Simulation summary

We ran r2SCAN+rVV10 on monoclinic SrHf₃S₆ [C2/m] and found that its spin polarisation of the current, negative for the minority spin is 0.00 %, its root-mean-square Fermi velocity is 5.88 10⁵ m/s, its lowest plasma frequency of any direction is 1.07 eV, its resistivity times mean free path is 23.0 10⁻¹⁶ Ω m², its resistivity times mean free path, along the best axis is 15.4 10⁻¹⁶ Ω m² and its resistivity times mean free path, along the worst axis is 244.6 10⁻¹⁶ Ω m².
When cubic CaPd₃Ti₄O₁₂ [I23] is calculated with DFT-r2SCAN, the density is 5.85 g/cm³ and the cohesive energy is 5.82 eV/atom.
When a (10-17)-oriented rhombohedral Ca₂Pt₃In surface [R-3m] is calculated with DFT-PBEsol, the surface energy is 1.2 J/m².
When the (01-12) surface of GdAu3O6 [P-3m1] is calculated with DFT-r2SCAN, the surface energy is 0.9 J/m².
We ran r2SCANh on rhombohedral PbZrO₃ [R-3] and found that its volume is 18 Å³ per atom. In the lab, PbZrO3 (Pbam) shows a volume of 14.27 Å³/atom (100 K, diffraction).
When cubic Mg₆PdO₈ [Fm-3m] is calculated with DFT-HSE06, the volume is 10 Å³ per atom.
When Nd2Zn5Ge3 [P4mm] is calculated with DFT-r2SCAN, the logarithmic mean energy of the phonons that couple in r2SCAN is 11.1 meV, the London penetration depth without defects in r2SCAN is 64 nm, the coherence length without defects in r2SCAN is 187 nm, the spread of the superconducting gap over the Fermi surface in r2SCAN is 49 % and the product of λ and the phonons' mean square energy in r2SCAN is 125 meV².
We ran DFT-r2SCAN on a (100)-oriented tetragonal PaAu₂Sn surface [I4/mmm] and found that its work function is 4.2 eV.
We ran r2SCAN, intrinsic part, bands filled at 300 K on orthorhombic W₅Mo [Cmmm] and found that its spin Hall conductivity in r2SCAN with the spin along its own flow is 129 ħ/e S/cm and its spin Hall conductivity in r2SCAN is -814 ħ/e S/cm.
We ran DFT-r2SCAN on triclinic SnGe₄Si₂ [P-1] and found that its density is 4.71 g/cm³, its energy above competing phases is 46 meV/atom and its cohesive energy is 3.97 eV/atom.
When monoclinic Tl₂BaO₄ [P2₁/m] is calculated with r2SCANh (remark: without LO-TO splitting), the highest zone-center phonon is 485 cm⁻¹.
We ran DFT-r2SCAN on a (2-1-13)-oriented rhombohedral Pb₂FeRuO₆ surface [R3] (remark: may be polar) and found that its surface energy is 0.9 J/m².
We ran r2SCAN+rVV10 on cubic ScTe [Fm-3m] and found that its volume is 25 Å³ per atom. In experiments on ScTe (P63/mmc), the volume is 24.71 Å³/atom (293 K, diffraction).
When trigonal Ni₂Cr₂Ge₂O₉ [P-3c1] (temperature: 300) is calculated with r2SCAN+U, the share of the heat-carrying phonons' scattering that is by four-phonon collisions at 300 K by the Boltzmann equation in r2SCAN+U is 2.5 % and the free path beyond which half of the heat is carried at 300 K by the Boltzmann equation in r2SCAN+U is 117.6 nm.
When monoclinic BaSn₇S₈ [Cm] is calculated with r2SCAN+rVV10, the magnetic moment is 0.0 μB per atom.
We ran DFT-r2SCAN on a (011)-oriented orthorhombic Zn₂GaGeI₃ surface [Pmm2] and found that its surface energy is 0.3 J/m².